{"compound": "indium silver oxide InAgO", "space_group": "#67", "method": "r2SCAN", "remark": "doubtful: it includes the strain energy of another functional's geometry", "ΔH_f [eV per atom]": -0.4}
{"compound": "cubic K2SnBr6", "space_group": "Fm-3m", "method": "r2SCAN", "remark": "doubtful", "harmonic average of the effective mass of holes over crystal directions [m_0]": 1.123}
{"compound": "nickel monosilicide", "space_group": "#225", "method": "LDA", "volume [Å³ per atom]": 13, "experiment": "NiSi (Pnma): volume 12.09 Å³/atom (diffraction)"}
{"compound": "Lu-Cu-Li compound LuCu2Li", "space_group": "#225", "system": "constrained to the LuCu2In lattice", "method": "PBE+D3(BJ)", "computed bandgap energy [eV]": 0.0}
{"compound": "ordered Cd0.25Hg0.5Zn0.25S", "space_group": "#38", "system": "+3% equibiaxial strain in (100)", "method": "PET-OMAD-S+D3(BJ) (machine-learned potential)", "strain-induced change in total energy [meV atom⁻¹]": 12.49, "average in-plane normal stress (+ tensile, − compressive) [GPa]": 2.970}
{"compound": "hcp elemental ruthenium", "method": "r2SCAN", "density of electronic states g(E) within roughly 0.2 eV on either side of the Fermi level [states/eV per atom]": 0.757, "Fermi velocity averaged over the Fermi surface [10⁵ m/s]": 7.124}
{"compound": "Fe-Pt-Mn compound FePt2Mn", "space_group": "#47", "system": "-3% [010] uniaxial strain", "method": "PBEsol", "volume [Å³ per atom]": 14}
{"compound": "FPW", "space_group": "#187", "system": "at p = 1 GPa", "method": "PBE+D3(BJ)", "density of electronic states g(E) within roughly 0.2 eV on either side of the Fermi level [states/eV per atom]": 0.880}
{"compound": "O8PbSi2Sn", "space_group": "#47", "system": "constrained to the SnGeSi2O8 lattice", "method": "r²SCAN+rVV10", "harmonic average of the effective mass of holes over crystal directions [m_0]": 1.302}
{"compound": "sodium bismuth oxide NaBiO2", "space_group": "#99", "system": "at p = 7.5 GPa", "method": "HSE06@PBE", "computed lowest direct bandgap [eV]": 1.670}
{"compound": "Nb2WO6", "space_group": "P42/mnm", "method": "r2SCAN", "ΔH_f [eV per atom]": -2.5}
{"compound": "Ni-Fe compound NiFe", "space_group": "#166", "system": "+1.5% equibiaxial strain in (0001)", "method": "PBEsol", "perpendicular strain ε_⊥ along the (0001) normal [%]": -0.769}
{"compound": "ordered In0.5Ga0.5S0.5Se0.5", "space_group": "#187", "method": "PBE+D3", "ΔH_f [eV per atom]": -0.6}
{"compound": "IrCoAl4", "space_group": "Cmmm", "method": "r2SCAN", "density of electronic states g(E) within roughly 0.2 eV on either side of the Fermi level [states/eV per atom]": 0.353}
{"compound": "Sn-Mg-In compound Sn2MgIn", "space_group": "#225", "method": "PBE", "theoretical density [g cm⁻³]": 5.964, "mean distance to the closest neighbouring atom [Å]": 3.241, "cell parameter a [Å]": 7.485, "Mg-site bond length averaged over the 8 nearest neighbours [Å]": 3.241}
{"compound": "L12 Fe3Ni", "system": "-3.6% equibiaxial strain in (111), other strain components zero", "method": "EAM (force field)", "strain-induced change in total energy [meV atom⁻¹]": 60.74, "average in-plane normal stress (+ tensile, − compressive) [GPa]": -30.29}